## AgBS2 (I-42d), -2% biaxial strain in the (001) plane
DFT-r2SCAN results
unit cell dimension a: 5.381 Å
cell parameter along the c axis: 8.800 Å
density: 4.764 g/cc
⟨d_NN⟩: 2.087 Å
minimum distance from B to its nearest neighbors: 1.945 Å
longest center-to-vertex distance in the B coordination polyhedron: 1.945 Å

## magnesium lead tin sulfide (MgPb₃Sn₂S₆) (No. 156)
PET-OMAD-S (machine-learned potential) results
remark: without LO-TO splitting
ω_max(Γ): 289 1/cm

## Y₂SiMoO₈ (No. 82)
DFT-r2SCAN results
conduction-band effective mass: 2.70 m_e

## Lu₄SnC₂Sb (No. 187)
DFT-PBEsol results
bulk elastic modulus: 95 GPa

## CsTiO₆Cl (No. 149)
r2SCAN+D3(BJ) results
lowest ω_opt(Γ) (< 0 if imaginary): 57.67 1/cm
average ε_∞: 3.625
zero-frequency electronic refractive index (directional average): 1.904

## CrAu₃ intermetallic (No. 221)
DFT-HSE06 results
mean atomic volume: 17 A^3/atom

## Zn₆InSn intermetallic (No. 187)
MACE-MPA-0 (machine-learned potential) results
remark: doubtful: the cell is unstable against strain in DFT
elastic tensor component C11: 67.46 GPa
elastic tensor component C12: 66.29 GPa
elastic tensor component C13: 42.87 GPa
elastic tensor component C33: 46.68 GPa
elastic tensor component C44: -6.46 GPa

## cobalt tin germanide (Co₂SnGe₂) (No. 164)
SevenNet-l3i5 (machine-learned potential) results
lowest ω_opt(Γ) (< 0 if imaginary): -48.61 1/cm

## Ca₄H₇F (No. 215)
DFT-PBEsol results
mean atomic volume: 13 A^3/atom

## Li₂TlAsSe₄ (No. 121)
DFT-HSE06 results
conduction-band effective mass: 0.88 m_e

## potassium lithium lead oxide (K₂Li₂PbO₄) (No. 12)
ωB97X results
calculated minimum direct band gap: 8.200 eV

## palladium (Pd), +1.6% uniaxial strain along [111]
r2SCAN-L results
electronic density of states near the Fermi level (within about 0.2 eV): 2.300 states/eV per atom
⟨v_F⟩: 2.738 10⁵ m/s
polarization-averaged intraband plasma energy: 7.004 eV
in-plane Drude plasma frequency: 7.140 eV
ω_p ∥ c: 6.725 eV
direction-averaged ρλ: 4.520 10⁻¹⁶ Ω m²
observed: unstrained Pd (Fm-3m): plasma energy = 5.67 eV (from infrared Drude fit, optical), plasma energy = 5.46 eV (Drude fit by eye to infrared optical constants), plasma energy = 5.5 eV

## CaMgAu₂Al intermetallic (No. 22)
AM05 results
mean atomic volume: 21 A^3/atom

## zinc thallium tin antimonide (ZnTl₂SnSb₄) (No. 121)
DFT-r2SCAN results
mean atomic volume: 34 A^3/atom

## Ba4SiGeO8 (Pmn21), at 8 GPa
PBE0-1/3 results
calculated minimum direct band gap: 8.255 eV

## K₂CaCdBiSb (No. 24)
DFT-PBEsol results
remark: without LO-TO splitting
ω_max(Γ): 203 1/cm

## C6H4ClNO2 (P1)
r2SCANh results
calculated energy gap: 4.1 eV

## BaPdLi₂ intermetallic (No. 166)
DFT-PBEsol results
remark: without LO-TO splitting
ω_max(Γ): 391 1/cm

## NaAlNH (No. 186)
DFT-HSE06 results
E_f: -0.7 eV atom⁻¹

## Sr₂ZnCd₃Ga₂Si₂ (No. 5)
HISS results
electronic density of states near the Fermi level (within about 0.2 eV): 0.193 states/eV per atom

## lithium hexafluoroplumbate (Li₂PbF₆) (No. 162)
PET-MAD-S 1.6 (machine-learned potential) results
lowest ω_opt(Γ) (< 0 if imaginary): 136.3 1/cm
average lattice thermal conductivity at 300 K: 3.990 W/m-K
lattice thermal conductivity perpendicular to the c axis at 300 K: 3.765 W/m-K
lattice thermal conductivity in the c direction at 300 K: 4.442 W/m-K
average κ_L at 300 K (isotopically pure): 3.996 W/m-K

## Ti₄NbCo intermetallic (No. 123), +6.75% shear strain between [001] and [100]
mBEEF results
electronic density of states near the Fermi level (within about 0.2 eV): 1.070 states/eV per atom
spin polarization near the Fermi level: 1.73 %
maximum local spin moment: 1.202 Bohr magnetons

## Cd2Mg2S3Se (R3m)
DFT-PBEsol results
hole eff. mass (directional harmonic avg.): 0.425 m_e
shear modulus (VRH average): 16.96 GPa
Hill-averaged Young's modulus: 46.25 GPa
elastic tensor component C11: 85.42 GPa
elastic tensor component C12: 45.15 GPa

## ZrNb (P4/nmm)
PET-OMAD-S (machine-learned potential) results
E_f: 0.0 eV atom⁻¹